formula & space group & measured & method & rigidity modulus [GPa] & E-modulus [GPa] \\
\hline
tetragonal Li1 N4 Ti4 & I4/m & - & DFT-r2SCAN & 134 & 324 \\
Ni6SbTe2 & I4mm & - & r²SCAN+rVV10 & 50 & 132 \\
AgIn3As2S2 & P-4m2 & - & r²SCAN+rVV10 & 19 & 53 \\
orthorhombic Nb8 O14 Sr1 & Pbam & - & DFT-r2SCAN & 108 & 272 \\
GaAlSe3 & Cc & - & DFT-r2SCAN & 23 & 57 \\
tetragonal Au3 Mn1 Pd4 & I4/mmm & - & DFT-r2SCAN & 42 & 116 \\
rhombohedral As1 Te2 Zr2 & R$\bar{3}$m & - & r²SCAN+D4 & 26 & 63 \\
tetragonal Mn2 Nb1 Ni9 & P4/mmm & - & DFT-r2SCAN & 95 & 245 \\
Li2SnTeO6 & Pnn2 & - & r²SCAN+rVV10 & 66 & 166 \\
hexagonal Al3 Au2 La1 & P6/mmm & - & DFT-r2SCAN & 54 & 138 \\
orthorhombic Ge1 Mg1 Sr1 & Pnma & - & DFT-r2SCAN & 35 & 82 \\
orthorhombic Hg1 Te2 Y3 & Immm & - & r²SCAN+rVV10 & 34 & 86 \\
cesium silver indium chloride double perovskite & - & - & DFT-r2SCAN & 12 & 32 \\
schafarzikite-type NiSb$_2$O$_4$ & - & - & DFT-r2SCAN & 22 & 58 \\
hexagonal Ba2 Ge3 Pt1 & P6/mmm & - & DFT-r2SCAN & 36 & 88 \\
hexagonal Al1 Pt1 Sc1 & P$\bar{6}$2m & - & DFT-PBEsol & 36 & 98 \\
orthorhombic ordered GaAs$_{0.25}$P$_{0.75}$ & Amm2 & - & r²SCAN+rVV10 & 55 & 136 \\
tetragonal Cu3 Lu2 Ru1 Si4 & P$\bar{4}$m2 & - & DFT-r2SCAN & 75 & 191 \\
triclinic Ca2 Nb2 O7 & P$\bar{1}$ & - & DFT-r2SCAN & 34 & 90 \\
orthorhombic Cr1 Ni1 O4 & Cmcm & - & DFT-r2SCAN & 57 & 140 \\
orthorhombic Ba1 Cu3 Ni2 & Cmcm & - & DFT-r2SCAN & 35 & 92 \\
Li2In2Sn & P-3m1 & - & r²SCAN+rVV10 & 20 & 50 \\
orthorhombic Cu2 Sn1 Te4 Tl2 & Fmm2 & - & r²SCAN+rVV10 & 18 & 45 \\
hexagonal ordered Hf$_{0.75}$Zr$_{0.25}$N & P$\bar{6}$m2 & - & DFT-r2SCAN & 190 & 461 \\
marcasite-type RuSb$_2$ & - & - & DFT-r2SCAN & 88 & 215 \\
stannite Cu$_2$CdSnS$_4$ & - & - & r²SCAN+rVV10 & 25 & 67 \\
monoclinic Mg1 O9 Zr4 & C2/m & - & DFT-r2SCAN & 75 & 197 \\
triclinic Al$_2$(C$_8$H$_{22}$N$_2$)(PO$_4$)$_2$F$_2$ & P$\bar{1}$ & - & r²SCAN+D4 & 8 & 20 \\
Fe2(SeO4)3 & P21/c & - & r²SCAN+U & 35 & 87 \\
orthorhombic Ca1 Sn1 Sr1 & Pnma & - & DFT-r2SCAN & 22 & 53 \\
zinc-blende HgTe & - & shear modulus 14.7 GPa, Young's modulus 39.4 GPa (290 K, Hill average from single-crystal stiffnesses) & DFT-r2SCAN & 14 & 37 \\
orthorhombic Ba4 Lu6 O13 & Iba2 & - & DFT-r2SCAN & 56 & 144 \\